Calculated properties

## kagome metal Bi5Ti3Cs
vdW-DF2 results
G_iso: 11.7 GPa
E_iso: 30.0 GPa
isotropic transverse contraction ratio: 0.281
C11: 61.9 GPa
C12: 28.5 GPa
C13: 11.7 GPa

## paraelectric caesium dihydrogen phosphate
r2SCAN+D3 results
G_iso: 11.4 GPa
E_iso: 29.7 GPa
isotropic transverse contraction ratio: 0.308
C11: 86.4 GPa
C12: 15.2 GPa
C13: 10.3 GPa

## cubic KF (potassium fluoride) (space group No. 225)
AM05 results
G_iso: 16.9 GPa
E_iso: 42.5 GPa
isotropic transverse contraction ratio: 0.254
C11: 58.3 GPa
C12: 14.0 GPa
C13: 14.0 GPa
lab value: shear modulus = 16.7 GPa (NaCl structure, polycrystal, 298 K, Voigt-Reuss-Hill average of single-crystal constants, from single-crystal elastic constants), Young's modulus = 41 GPa, Poisson's ratio = 0.28, C11 = 65.8 GPa (rock salt, single crystal), C12 = 15.2 GPa (single crystal, 300 K)

## marcasite-type iron diselenide
GGA-PBE results
G_iso: 92.7 GPa
E_iso: 221 GPa
isotropic transverse contraction ratio: 0.192
C11: 218 GPa
C12: 43.4 GPa
C13: 83.6 GPa